crystal & symmetry & case & method & remark & result & experimental value \\
\hline
rhombohedral Sm$_{6}$BiO$_{12}$ & R$\bar{3}$ & - & r²SCAN+rVV10, for the best-conducting or the mean polarisation & above a zero of ε1 at 0.89 eV that is too damped to count & lowest plasmon energy (best-conducting or mean polarization) 13.61 eV & - \\
rhombohedral Sc$_{2}$GeTe(10$\bar{1}$7) surface & R$\bar{3}$m & - & DFT (r2SCAN) & - & vacuum work function 4.47 eV & - \\
triclinic lithium cadmium borate & P$\bar{1}$ & - & DFT (r2SCAN) & - & magnetic moment 0.00 μB/atom & - \\
hexagonal Sc$_{5}$MgIn$_{3}$ & P6$_{3}$/mcm & - & DFT (PBEsol) & - & magnetic moment 0.00 μB/atom & - \\
hexagonal HfTi$_{2}$ & P6/mmm & - & DFT (PBEsol) & - & modulus of rigidity 63 GPa; elastic modulus (E) 161 GPa & - \\
monoclinic Na$_{2}$Sn(C$_{2}$O$_{4}$)$_{2}$ & C2/c & - & DFT (r2SCAN) & - & magnetic moment 0.00 μB/atom & - \\
orthorhombic CuVO$_{4}$ & Imma & - & r²SCAN+U+rVV10 & - & magnetic moment 0.00 μB/atom & - \\
orthorhombic Ca$_{3}$Ni$_{4}$As$_{4}$ & Immm & - & DFT (r2SCAN) & - & modulus of rigidity 45 GPa; elastic modulus (E) 116 GPa & - \\
tetragonal GaAlP$_{2}$ & P$\bar{4}$m2 & temperature: 300, grain: 20 & Boltzmann equation in PBEsol & - & average lattice thermal conductivity at 300 K from the Boltzmann transport equation (PBEsol) 46.14 W/m·K; smallest eigenvalue of κ$_{lat}$ (PBEsol, phonon BTE, T = 300 K) 39.60 W/m·K; ratio of highest to lowest directional lattice thermal conductivity at 300 K from the Boltzmann transport equation with PBEsol 1.25; mean frequency-normalised phonon broadening at 300 K from Boltzmann transport with the PBEsol functional 0.59 %; coherence fraction κ$_{C}$/κ$_{L}$ at 300 K (PBEsol, BTE) 0.14 %; mean phonon thermal conductivity κ$_{ph}$ at 300 K and 20 nm grain size from the Boltzmann transport equation with PBEsol force constants 6.77 W/m·K & - \\
monoclinic KSc(SO$_{4}$)$_{2}$ & C2/m & wavelength: 160, thickness: 2000, diameter: 80, bias: 5, gap: HSE06, bands: semilocal & HSE06, without spin-orbit coupling & - & calculated photodiode E$_{g}$ 6.50 eV & - \\
orthorhombic SrPtSn & Pnma & - & r²SCAN+rVV10 & - & heat of formation -0.94 eV per atom & - \\
orthorhombic Ba$_{2}$MgS$_{3}$ & Pnma & - & r²SCAN+rVV10 & - & lattice contribution to the thermal conductivity at 300 K, maximized over direction (Boltzmann equation, r2SCAN functional) 3.27 W/m·K & - \\
B20 NiSi & P213 & - & DFT (r2SCAN) & - & cell volume per atom 11.1 Å3/atom & NiSi (Pnma): volume 12.09 Å³/atom (diffraction) \\
rhombohedral Sc$_{2}$SiTe & R$\bar{3}$m & - & Boltzmann equation in r²SCAN & without scattering by electrons; metallic, and in good metals electrons carry most of the heat; the lattice part leaves out scattering by electrons, so may be too high & electronic thermal conductivity at 300 K from the Wiedemann–Franz law (r2SCAN) 34.00 W/m·K; r2SCAN Boltzmann-transport lattice thermal conductivity anisotropy (highest/lowest direction) at 300 K 1.03; minimum principal component of κ$_{ph}$(300 K) from the BTE at the r²SCAN level 8.75 W/m·K; lattice thermal conductivity (κ$_{xx}$ + κ$_{yy}$ + κ$_{zz}$)/3 at 300 K (r2SCAN, BTE) 8.94 W/m·K & - \\
tetragonal BaCu$_{2}$O$_{2}$ & I4$_{1}$/amd & temperature: 300 & hybrid DFT (HSE06) & - & κ$_{L}$,c (300 K, BTE, HSE06) 1.84 W/m·K & - \\
trigonal BiSb$_{2}$Te$_{3}$ & P$\bar{3}$m1 & - & HSE06+D3 & - & calculated band gap E$_{g}$ 0.00 eV & - \\
orthorhombic MgB$_{2}$C$_{2}$ & Pnnm & - & Boltzmann equation in r²SCAN & - & wave-like tunneling fraction of the lattice thermal conductivity at 300 K from the Boltzmann transport equation with r2SCAN 0.58 %; r2SCAN Boltzmann-transport lattice thermal conductivity anisotropy (highest/lowest direction) at 300 K 6.65; minimum principal component of κ$_{ph}$(300 K) from the BTE at the r²SCAN level 12.34 W/m·K; mean ratio of phonon line width to phonon frequency at 300 K (DFT-BTE, r2SCAN) 0.85 %; lattice thermal conductivity (κ$_{xx}$ + κ$_{yy}$ + κ$_{zz}$)/3 at 300 K (r2SCAN, BTE) 48.94 W/m·K; average lattice thermal conductivity at 300 K for a grain size of 20 nm (r2SCAN) 19.9 W/m·K & - \\
rhombohedral NiGeO$_{3}$ & R$\bar{3}$ & start: r²SCAN & spin-polarised G0W0@r²SCAN & - & r²SCAN-based G₀W₀ offset of the lowest unoccupied d level above the conduction band edge 0.82 eV & - \\
triclinic MgV$_{4}$O$_{10}$ & P$\bar{1}$ & - & r²SCAN+U & without scattering by spins & κ$_{ph}$,a (300 K, r2SCAN+U BTE) 7.69 W/m·K; b-axis κ$_{L}$ at 300 K from the phonon BTE with r2SCAN+U 9.50 W/m·K; phonon thermal conductivity in the c direction at 300 K from the BTE with r2SCAN+U force constants 9.49 W/m·K; maximum directional κ$_{L}$ at 300 K from the r2SCAN+U phonon Boltzmann transport equation 10.61 W/m·K; average lattice thermal conductivity of the isotopically pure crystal at 300 K (BTE, r2SCAN+U) 9.03 W/m·K & - \\
benitoite-type BaSi$_{4}$O$_{9}$ & - & - & DFT (r2SCAN) & - & low-frequency dielectric constant 7.9 & - \\
orthorhombic La$_{3}$As$_{2}$O & Pnma & - & r²SCAN+rVV10 & - & K$_{0}$ 69 GPa & - \\
monoclinic YGa$_{3}$N$_{4}$ & Cm & - & hybrid DFT (HSE06) & - & calculated smallest direct band-gap energy E$_{g}$,dir 2.79 eV & - \\
tetragonal CuGaSiSe$_{4}$ & I$\bar{4}$ & - & AMSET without the carriers' screening of phonons (r²SCAN's bands fitted to HSE06's, with spin-orbit coupling) & - & polar optical phonon (POP) fraction of intrinsic electron scattering at 600 K 91 %; best-to-worst-axis S²σ ratio at 600 K from AMSET, at the electron concentration that maximizes the best-axis S²σ 1.6; AMSET power factor at 600 K and optimal electron doping along the most favourable axis 9.9 μW/(cm K²); AMSET n-type conductivity at 600 K for n = 10¹⁹ cm⁻³ 114 S/cm; electron drift mobility μ computed using AMSET at a carrier density of 10¹⁹ cm⁻³ and 600 K 71 cm²/(V s) & - \\
orthorhombic ZrFe$_{3}$Si$_{2}$ & Pmmn & wavelength: 633, thickness: 10 & DFT (r2SCAN) & - & colour coordinate b* 2; C* (CIE L*C*h) 2; solar absorptivity of a planar surface 45 %; daylight transmittance at a film thickness of 10 nm 24 %; width of the hyperbolic energy window 0.00 eV; polarization contrast in reflectance at 633 nm 4 points & - \\